compound; space group; case; method; result; measured
GePtSiZr; Pmn21, orthorhombic; -; PET-OMat-S (machine-learned potential); lowest optical phonon at the zone centre (negative if imaginary) 61.63 cm⁻¹; -
Cd4MgSe5; I-4, tetragonal; -; r2SCAN; "density 5.098 g/cm³; mean distance to the nearest neighbour 2.614 Å; lattice constant a 9.636 Å; lattice constant c 6.096 Å; mean distance from the Se site to its 4 nearest neighbours 2.639 Å"; -
BaHfP2O8; C2/m; -0.75% uniaxial strain along [001]; DD-PBE0+SOC; calculated band gap 8.66 eV; -
2H-Ag; -; (11-20) in-plane biaxial strain of +2%, no out-of-plane cell relaxation; HSEsol; calculated band gap 0.00 eV; unstrained Ag (Fm-3m): band gap = 0 eV (a metal, no gap)
AgBPt2; Cmmm, orthorhombic; -; PET-MAD-S 1.6 (machine-learned potential); formation energy -0.08 eV/atom; -
CuAu-ordered AlGaN2; -; at 10 gigapascals; PBE0; calculated smallest direct gap 5.279 eV; -
CdO2Sr; P3121, trigonal; -; MACE-MPA-0 (machine-learned potential); formation energy -1.94 eV/atom; -
Cs2F6NaRh; Fm-3m, cubic; under biaxial strain of +3% in the (001) plane; CHGNet 0.3.0 (machine-learned potential); volume 18.1 Å³/atom; -